Task: estimate the r2SCAN+D4 result for C2N2SBr2 (P21/m).
Answer: volume 21.7 Å³/atom

Task: estimate the r²SCAN result for SnMgTh (I4/mmm).
Answer: formation energy -0.53 eV/atom

Task: estimate the r²SCAN result for AuAgZr6 (Pm-3).
Answer: bulk modulus 115 GPa

Q: What does r²SCAN give for CdZr3 (P6_3/mmc)?
A: The calculated band gap is 0.00 eV.

Task: estimate the r²SCAN result for lanthanum oxytelluride (I4/mmm).
Answer: volume 22.5 Å³/atom
When La2O2Te (I4/mmm) is measured, the volume is 22.13 Å³/atom (diffraction).

Task: estimate the r2SCAN+U result for SrLaCoFeO6 (R-3).
Answer: density 6.35 g/cm³ and energy above competing phases -3 meV/atom

Task: estimate the r2SCAN+rVV10 result for AuCs2Br (P4/mmm).
Answer: density 5.94 g/cm³, energy above competing phases 9 meV/atom and cohesive energy 2.89 eV/atom

Q: What does r²SCAN give for Al4V2Y (I4/mmm)?
A: The density is 4.24 g/cm³, the cohesive energy is 4.37 eV/atom and the states at Fermi level is 0.50 per eV per atom.

Q: What does GGA-PBE give for Heusler InPd2Dy?
A: The density is 10.37 g/cm³, the energy above competing phases is -20 meV/atom and the states at Fermi level is 0.52 per eV per atom.

Q: What does r²SCAN give for HfRbFrF6 (Cm)?
A: The net magnetic moment is 0.00 μB/atom.

Q: What does r2SCAN+U give for CrGaO2 (R-3m)?
A: The net magnetic moment is 0.00 μB/atom.

Task: estimate the r2SCAN+rVV10 result for half-Heusler yttrium palladium bismuthide (F-43m).
Answer: shear modulus 44 GPa and Young's modulus 113 GPa

Q: What does r²SCAN give for SnCuSc (F-43m)?
A: The formation energy is -0.61 eV/atom.

Q: What does PBEsol+U+V give for MnCrO4H2 (P2_1/c) (element: Mn)?
A: The mean U by linear response is 7.30 eV, the mean V to the ligands by linear response is 0.94 eV and the d share of the valence-band top by PBEsol+U+V is 25 %.

Q: What does r²SCAN give for PbMgEu (Pnma)?
A: The bulk modulus is 38 GPa.

Task: estimate the r2SCAN+rVV10 result for BaSc2Se4 (Cmcm) (remark: the crystal is unstable).
Answer: energy to give off solid Se 2.18 eV per Se atom